First-principles data

* KCrF₃ [C2/m]: DFT-PBE (remark: doubtful) lattice constant a 7.956 Å; vs measured: a = 5.807, b = 5.814, c = 8.587 Å (monoclinic perovskite (I112/m), 10 K, I112/m setting, neutron powder diffraction, on the paper's own axes)
* 2H-WS₂ [P6₃/mmc], neutral S vacancy defect, under +2% of biaxial strain in the (0001) plane, 24-atom cell: PBE+D3(BJ) mean outward shift of the defect site's first shell of neighbours -0.040 Å, largest shift of a host atom 0.044 Å
* FeCoPtNi [Cm]: DFT-PBEsol volume 11.9 Å³ per atom
* TiSnPtSe6 [Cm], sheet, 2 layers: DFT-PBE calculated smallest direct gap 0.511 eV
* TlGaSeTe [R3m], Bi at the Te position, 1 in 7: PBEsol+D3(BJ) (remark: doubtful: it includes the strain energy of another functional's geometry) substitution energy 0.86 eV
* Mo₃SeS₅ [Cm], two-dimensional structure, 2 layers: SCAN (remark: doubtful) ionization energy 5.27 eV
* Ta₂O₅(001) surface [C2/m], 10.3 Å film: HSE06@PBE electron affinity 3.54 eV; vs measured: Ta2O5 (phase not stated): electron affinity 3.3 eV
* Ni3PtPd2Au2 [Fmm2]: EAM (force field) shear modulus (Hill average) 43.41 GPa, Young's modulus (Hill average) 119.8 GPa, highest zone-centre vibration of the computed cell 228.1 cm⁻¹, energy of mixing from Pt2PdAu and Ni2PdAu in the Pmm2 structure -6.895 meV/atom
* NiSi [Pmmn], (010) surface, 8.1 Å film: DFT (r2SCAN) calculated band gap 0.00 eV; vs measured: bulk NiSi (Pnma): band gap 0 eV (metallic, no gap)
* Ba₂TiSnO₆ [Amm2], Bi at the Ti position, 1 in 4: DFT-PBEsol substitution energy 7.22 eV
* calcite-type NaNO₃, Hg at the Na position, 1 in 8: AM05 (remark: doubtful: it includes the strain energy of another functional's geometry) substitution energy 4.19 eV
* CsCl-type RuSi, neutral C interstitial defect, 32-atom cell, Si-rich: r2SCAN+rVV10 (remark: doubtful: it includes the strain energy of another functional's geometry) formation energy 3.97 eV